According to DFT-PBE, a (11-20) slab of HgZnS2 (R3m) (4.0 Å film) has a computed band gap of 1.86 eV.

At the DFT-r2SCAN level, a thin film exposing the (11-20) face of chromium diboride (about 7 Å thick, with W for the outermost Cr) shows a computed band gap of 0.00 eV.

At the DFT-PBE level, a (0 1 0) slab of niobium pentoxide (Pmmn) (12.9 Å film) shows a computed band gap of 1.24 eV. Experiment gives bulk Nb2O5 (amorphous) a band gap of 3.4 eV.

At the DFT-PBEsol level, In2AlPSb2 (Imm2) (remark: doubtful: the gap is so narrow that the bands may be crossed or inverted) shows a computed band gap of 0.13 eV.

According to PBE+D3, a 2D sheet of Ga2TeSe (P3m1) (4 layers) has a computed band gap of 0.66 eV. Measurements on GaTe0.5Se0.5 (alloy, monoclinic, C2/m) find a band gap of 1.8 eV (nanostructure, photoluminescence).

According to DFT-r2SCAN, a (11-20) slab of hexagonal hafnium diboride (4.7 Å film) has a computed band gap of 0.00 eV. Experimentally, bulk HfB2 (P6/mmm) has a band gap of 0 eV (a metal, no gap).

According to DFT (LDA), a (1 1 0) slab of Sr2SeS (P4/mmm) (9.3 Å film) has a computed band gap of 2.51 eV.

According to MS2, a (1 1 1) slab of fluorite-type PtSn2 (15.1 Å film) has a computed band gap of 0.00 eV.

According to HSE06@PBE, a 2D sheet of SnGeSSe (Pm) (1 layer) has a computed band gap of 1.57 eV.

According to DFT (LDA), a (1 0 0) slab of Mg5S4Te (I-4m2) (4.1 Å film) has a computed band gap of 1.32 eV.

According to WC, a (11-20) slab of LiNbO3-type lithium tantalate (5.1 Å film) has a computed band gap of 3.84 eV. In experiments on bulk LiTaO3 (R3c), the band gap is 4.7 eV.

At the DFT-r2SCAN level, a (0 1 0) slab of TiSiN2O (Cc) (5.8 Å film) shows a computed band gap of 2.32 eV.

At the DFT (LDA) level, a (1 1 0) slab of RuFeCoSi (F-43m) (8.0 Å film) shows a computed band gap of 0.00 eV.

According to DFT (LDA), a (11-20) slab of Ge4Si3C (R3m) (3.7 Å film) has a computed band gap of 0.68 eV.

At the optB86b-vdW level, Sn2Ge6TeSSe6 (Cm) shows a computed band gap of 0.73 eV.

According to HSE06@PBE, a 2D sheet of Mo2Te3S (Cm) (2 layers) has a computed band gap of 1.17 eV.

At the GLLB-SC level, a (11-20) slab of InAl2As3 (P3m1) (6.2 Å film) shows a computed band gap of 1.28 eV.

According to DFT-r2SCAN, Y2TaNbO8 (C2) has a computed band gap of 4.07 eV.

According to DFT-PBEsol, Hf3ZrSi4Se2S2 (I4mm) has a computed band gap of 0.00 eV.

At the HSE06@PBE level, Mg3ZnO4 (C2/m) shows a computed band gap of 5.14 eV.

At the DFT-PBEsol level, CoAgCu2Al6 (P3m1) shows a computed band gap of 0.00 eV.

According to DFT-HSE06, a (0 1 0) slab of titanium dioxide (Pnma) (9.4 Å film) has a computed band gap of 4.49 eV. Measurements on TiO2 (TiO2(B)) find a band gap of 3.0 eV (n-type).

According to HSEsol, BaSrSnTiO6 (F-43m) has a computed band gap of 4.38 eV.

According to DFT (LDA), a sheet of Cd2AsBr (R3m) (2 layers) has a computed band gap of 0.00 eV.